First-principles data

compound  symmetry  case  method  result  measured
NaMn4As3  P4/mmm  -  DFT-r2SCAN  largest atomic moment 3.93 μB; magnetisation 0.00 T; lead of parallel spins over the best other order -372 meV per magnetic atom  -
RbAuO2  Cmcm  -  r2SCANh  net moment 0.00 μB per atom  -
TiCl3  Pnma  -  DFT-PBE  largest atomic moment 0.82 μB; magnetisation 0.11 T; size of the spin polarisation at Fermi level 100 %; lead of parallel spins over the best other order 0.0 meV per magnetic atom  -
MoOs2Zn  Fm-3m  no spin  DFT-PBE  bulk modulus 277 GPa  -
RbLuO2  R-3m  -  DFT-r2SCAN  density 7.47 g/cm³; energy above competing phases -98 meV/atom; cohesive energy 5.64 eV/atom  density 7.6 g/cm³
Mn4Ni3CuAs4  P-43m  transition: Curie  PBE force theorem, mean field  mean-field Curie temperature by the force theorem 772 K  -
ZrNi4Hg  F-43m  -  DFT-r2SCAN  density 10.93 g/cm³; cohesive energy 4.44 eV/atom; states at Fermi level 0.587 per eV per atom  -
MgZnSi2O6  C2/c  -  DFT-PBE  density 3.53 g/cm³; energy above competing phases 17 meV/atom; cohesive energy 5.56 eV/atom  -
MnVO4  Imma  -  r2SCAN+U  volume 10.6 Å³ per atom  -
Li2AlCrO4  Pc  -  r2SCAN+U  largest atomic moment 2.37 μB; magnetisation 0.00 T; lead of parallel spins over the best other order -95.1 meV per magnetic atom  -
RbSbB2O6  Pmn21  -  DFT-r2SCAN  volume 13.3 Å³ per atom  RbSbB2O6 (Cc): volume 12.67 Å³/atom (293 K, diffraction)
KNaTa2O6  I4/mmm  -  DFT-r2SCAN  net moment 0.00 μB per atom  -
ErMoB3  P2_1/m  no spin  DFT-PBE  bulk modulus 202 GPa  -
Cs3ScSiS5  C2/m  -  DFT-HSE06  computed band gap 3.33 eV  -
Co2BeSi2  P-4c2  -  DFT-r2SCAN  density 5.60 g/cm³; cohesive energy 4.75 eV/atom; states at Fermi level 0.076 per eV per atom  -
Cs2CoO3  C2/m  -  DFT-r2SCAN  net moment 0.00 μB per atom  -
SrCo2Ga9  P6/mmm  -  DFT-r2SCAN  volume 17.1 Å³ per atom  -
V6MoGe6  P6/mmm  -  DFT-r2SCAN  energy of formation -0.27 eV per atom  -
ilmenite-type CdTiO3  -  -  r2SCAN+rVV10  net moment 0.00 μB per atom  -
MgHf  Pm-3m  -  DFT-r2SCAN  shear modulus 40 GPa; Young's modulus 103 GPa  -
B19 TiPd  Pmma  -  DFT-r2SCAN  volume 15.5 Å³ per atom  TiPd (Pm-3m): volume 16.08 Å³/atom (diffraction)
CdSnSeCl2  Cmcm  -  G0W0@r2SCAN, before the exciton  computed band gap by G0W0, before the exciton 3.61 eV  -
MgAgGe  P4/nmm  -  DFT-PBE  density 5.82 g/cm³; energy above competing phases 62 meV/atom; cohesive energy 2.69 eV/atom; states at Fermi level 0.31 per eV per atom  -
RaRu2O6  P-31m  -  r2SCAN with spin-orbit coupling in second variation  anisotropy constant K in r2SCAN 2.66 MJ/m³; anisotropy energy per magnetic atom in r2SCAN 1.156 meV; orbital moment of the most magnetic atom in r2SCAN -0.015 μB  -